Calculated properties

1. La3CrC3 (Cmcm): DFT (r2SCAN) ωp 2.45 eV, √⟨v_F²⟩ 3.59 ×10⁵ m/s, bulk resistivity × electron mean free path 30.5 ×10⁻¹⁶ Ω m², minimum unscreened plasma frequency 1.79 eV, highest plasma frequency ωp in any direction 3.39 eV, electrical resistivity times electron mean free path (ρ·λ) for transport along the best axis 16.6 ×10⁻¹⁶ Ω m²
2. Pt₅Zn (C2/m, #12): DFT (r2SCAN) 5d orbital population per Pt atom (occupied states) 9.0, Pt 5d-band center vs. EF (occupied states) -3.37 eV, 3d orbital population per Zn atom (occupied states) 10, Zn 3d-band center vs. EF (occupied states) -7.25 eV
3. Ba₇Tl₃O₂ (Cmmm, #65): DFT (r2SCAN) formation energy from the elements -1.23 eV per atom
4. Hf₃NbRu₂ (P4/mmm, #123): DFT (r2SCAN) width of the photon-energy range with hyperbolic dispersion 0.00 eV, ⟨ε2^inter⟩ (800–2500 nm) 34
5. CmNiPb (Pnma): DFT (r2SCAN) maximum integrated spin magnetization within an atomic sphere 6.85 μB, relative energy of the lowest-lying non-altermagnetic spin structure (lowest altermagnet taken as zero) -8.9 meV per magnetic atom
6. Fe2SbS3 (Pm): DFT (r2SCAN) Fe 3d projected DOS at the Fermi level (states/eV per Fe atom) 0.35, Sb 5s projected DOS at the Fermi level (states/eV per Sb atom) 0.009, Sb 5p projected DOS at the Fermi level (states/eV per Sb atom) 0.082, S 3p projected DOS at the Fermi level (states/eV per S atom) 0.16
7. Cs2Gd2TeS3 (P3m1): r2SCAN+rVV10 absolute local spin moment on Gd including SOC 6.95 μB
8. BaIrTeO₆ (P312, #149): DFT (r2SCAN) modulus of rigidity 38.1 GPa, modulus of elasticity 101 GPa, Poisson ratio 0.33, crystallographic density Dx 6.57 g/cm³, bulk modulus (K) 91.8 GPa, AU 1.1
9. TiCoNiIr (Pmmm, #47): DFT (r2SCAN) volume dependence of the magnetic moment, ∂ln m/∂ln V 1.48, bulk modulus (K) 223 GPa
10. Y₃Si (Pnma, #62): DFT (r2SCAN) magnetization M 0.28 μ_B/atom
11. Pb2PtO6 (Pnnm): r2SCAN + SOC r2SCAN gap with SOC 0.22 eV
12. ScMgAu₄ (C2/m, #12): DFT (r2SCAN) atomic volume 18.0 Å3/atom
13. nitronium nitrate (N₂O₅): r2SCAN+rVV10 electron band mass 7.70 m_e
14. AgCd₂AlO₄ (I-42m, #121): DFT (r2SCAN) compression modulus 113 GPa
15. Sc3Ru3SiP2 (P-62m): DFT (r2SCAN) CIE L* 74, colour parameter a* 4, CIELAB b* 0.00, C* 4
16. Ag₂NbVS₄ (P-6m2, #187): DFT (r2SCAN) 3p orbital population per S atom (occupied states) 4.6, S 3p-band center vs. EF (occupied states) -4.30 eV
17. ScTiV₂O₆ (R3, #146): r2SCAN+U rate of change of the band gap with pressure -2.9 meV/GPa, computed bandgap volume deformation potential αV 0.59 eV, computed rate of change of the minimum vertical gap with the natural logarithm of volume 0.20 eV, volume dependence of the magnetic moment, ∂ln m/∂ln V 0.29, bulk modulus (K) 202 GPa
18. Tl₃TbBi₂Te₆ (C2/m, #12): r2SCAN+rVV10 effective hole mass along a direction tilted 5° from the normal to the a–b plane 0.41 m_e, m* of holes at 5° from the a-axis 0.74 m_e, effective hole mass parallel to b 1.0 m_e
19. ThCo₂Ge₂ (I4/mmm, #139): DFT (r2SCAN) magnetization M 0.35 μ_B/atom
20. Ac2ClF5 (Immm): DFT (r2SCAN) formation energy from the elements -4.25 eV per atom
21. La₆CoRh (R-3, #148): DFT (r2SCAN) La 5d projected DOS at the Fermi level (states/eV per La atom) 0.92, La 4f projected DOS at the Fermi level (states/eV per La atom) 0.094, Co 3d projected DOS at the Fermi level (states/eV per Co atom) 0.32, Rh 4d projected DOS at the Fermi level (states/eV per Rh atom) 0.18
22. RbTl₃Pa₂Se₆ (C2/m, #12): r2SCAN+rVV10 absolute local spin moment on Pa including SOC 0.84 μB
23. Ag3AmF7 (Cm): DFT (r2SCAN) formation energy from the elements -2.24 eV per atom
24. NaPdHg (Imma, #74): DFT (r2SCAN) mean atoms-in-molecules (AIM) basin volume for Na 9.8 Å³, mean atoms-in-molecules (AIM) basin volume for Pd 24.5 Å³, mean atoms-in-molecules (AIM) basin volume for Hg 27.7 Å³
25. Ba₃MnNb₂O₉ (P-3m1, #164): hybrid DFT (HSE06) highest Mn on-site moment magnitude within atom-centered spheres 4.24 μB; vs experiment: ordered moment = 4.91 μB (for Mn, 1.5 K, neutron powder diffraction)
26. KCu(CO₃)F (Pmc2₁, #26): r2SCAN+U 3p orbital population per K atom (occupied states) 6.0, mean energy of the filled potassium 3p states measured from the valence band edge -11.38 eV, 3d orbital population per Cu atom (occupied states) 9.2, mean energy of the filled copper 3d states measured from the valence band edge -3.50 eV, 2p orbital population per C atom (occupied states) 1.4, mean energy of the filled carbon 2p states measured from the valence band edge -6.20 eV
27. KNa₂ScI₆ (R3, #146): r2SCAN+rVV10 3p orbital population per K atom (occupied states) 6.0, mean energy of the filled potassium 3p states measured from the valence band edge -12.64 eV, 3d orbital population per Sc atom (occupied states) 1.6, 5p orbital population per I atom (occupied states) 5.5, mean energy of the filled iodine 5p states measured from the valence band edge -1.12 eV
28. PdH₂S₄O₁₄ (P2₁/c, #14): r2SCAN+rVV10 me* at 15° from c 31 m_e, electron effective mass me* along the b direction 42 m_e
29. V5Mn6Ge (Cmmm): DFT (r2SCAN) EFG Vzz (Ge) 1.41 ×10²¹ V/m², EFG asymmetry (Ge) 0.16, absolute value of the nuclear quadrupole coupling constant of germanium 6.70 MHz, highest Ge NQR frequency 1.11 MHz
30. RbK₃Ru₂O₈ (P-3m1, #164): DFT (r2SCAN) ab-plane hole mass 13 m_e, hole effective mass along [001] 42 m_e
31. CeTcSi (Pnma, #62): DFT (r2SCAN) EFG Vzz (Tc) 8.65 ×10²¹ V/m², EFG asymmetry (Tc) 0.46, absolute value of the nuclear quadrupole coupling constant of technetium 27.0 MHz, highest Tc NQR frequency 4.42 MHz, EFG Vzz (Si) -1.95 ×10²¹ V/m², EFG asymmetry (Si) 0.97
32. Cu₂HgSiS₄ (I-42m, #121): DFT (r2SCAN) ratio of bulk modulus to shear modulus 2.65, longitudinal elastic wave velocity (vl) 4.82 km/s, transverse speed of sound 2.41 km/s, vm 2.71 km/s, θ_Debye 301 K, glass limit of κ_lat 0.75 W m-1 K-1